Computed values

When the calcium magnesium fluoride CaMgF4 [Cmc21] is calculated with r²SCAN, the B_0 is 77 GPa.
When the strontium iridium germanide SrIr2Ge2 [I4/mmm] is calculated with r²SCAN, the B_0 is 105 GPa.
We ran r²SCAN on Nb2Fe3Co intermetallic [P63/mmc] and found that its B_0 is 159 GPa.
When Ag2SeO4 [Fddd] is calculated with r²SCAN+rVV10, the B_0 is 72 GPa.
When NaCl-type KH is calculated with r²SCAN, the B_0 is 15 GPa. Experimentally, it has a bulk modulus of 15.6 GPa (powder, high-pressure X-ray diffraction).
When the manganese aluminum boride MnAlB4 [P6/mmm] is calculated with r²SCAN, the B_0 is 183 GPa.
We ran r²SCAN on L12 Mn3Sb and found that its B_0 is 70 GPa.
We ran r²SCAN on Rb2AsS3 [P21/c] and found that its B_0 is 10 GPa.
When the barium strontium oxide BaSr2O3 [Immm] is calculated with r²SCAN, the B_0 is 86 GPa.
When the silver zinc gallium selenide AgZn2GaSe4 [I-42m] is calculated with r²SCAN+rVV10, the B_0 is 65 GPa.
We ran r²SCAN+rVV10 on In2Te2Se [R-3m] and found that its B_0 is 31 GPa.
We ran r²SCAN on Ca(SH)2 [P-3m1] and found that its B_0 is 17 GPa.